According to DFT (PBEsol), magnesium zinc oxide (Mg5ZnO6) (P4/mmm) (pressurized to 1.5 GPa) (remark: without LO-TO splitting) has a top zone-centre optical mode of 654 cm-1.
At the r2SCAN meta-GGA level, Ge3Si5 (R3m) (+0.8% uniaxial strain along [0001]) shows an average volume per atom of 21.2 A^3/atom.
According to r2SCAN meta-GGA, CsCaSb (P4/nmm) has a theoretical density of 3.720 g/cm³, an average nearest-neighbor distance of 3.445 Å, an a-axis lattice constant of 5.457 Å, a unit-cell parameter c of 8.836 Å and an average distance from the Ca site to its 4 nearest neighbors of 3.182 Å.
At the PET-OMAD-S (machine-learned potential) level, WC-type niobium nitride (pressurized to 7.5 GPa) shows an average volume per atom of 10.4 A^3/atom. Experimentally, NbN (P-6m2) at ambient pressure has a volume of 10.44 Å³/atom (diffraction).
At the PET-OMat-S (machine-learned potential) level, Zr3RhAl3Ge2 (P-62m) (remark: without LO-TO splitting) shows a top zone-centre optical mode of 344 cm-1.
At the SevenNet-l3i5+D3(BJ) (machine-learned potential) level, C1 F2 Lu1 Sc1 (C2/m) shows a formation energy per atom of -2.50 eV per atom.
At the TM level, magnesium ruthenium oxide (MgRuO4) (Pnc2) shows a D(E) averaged from about 0.4 eV below to about 0.4 eV above EF of 0.643 states/eV per atom.
According to r²SCAN50, Cu1 O1 S1 Y1 (R-3m) has a calculated energy band gap of 5.55 eV.
At the HSE06 hybrid DFT level, intermetallic Ni2AuSn (Fm-3m) (remark: doubtful: it includes the strain energy of another functional's geometry) shows a formation energy per atom of -0.15 eV per atom.
At the DFT (PBEsol) level, aluminum vanadate (P2/c) (pressurized to 3 GPa) shows a static dielectric constant of 32.1.
According to r2SCAN meta-GGA, Hg5S2Se2Te (I-4m2) has a calculated energy band gap of 0.00 eV.
At the BEEF-vdW level, intermetallic SrMgIn3 (I-4m2) shows a calculated energy band gap of 0.00 eV.
At the GFN1-xTB (tight binding) level, As3 In5 P2 (Imm2) (remark: without LO-TO splitting) shows a top zone-centre optical mode of 337 cm-1.
At the MACE-MPA-0 (machine-learned potential) level, Pb3 S5 Se1 Sn3 (Cm) (ε_biax = -1.5% in the (100) plane) shows a minimum optical phonon frequency ω_min at the Γ point (imaginary modes negative) of 37.19 cm-1.
According to r²SCAN+D3(BJ)-ATM, aluminum rhodium fluoride (AlRhF6) (R-3) has a formation energy per atom of -2.80 eV per atom.
According to TM, cesium rubidium iodide (CsRb2I3) (P-3m1) has an effective mass of electrons of 0.35 m₀.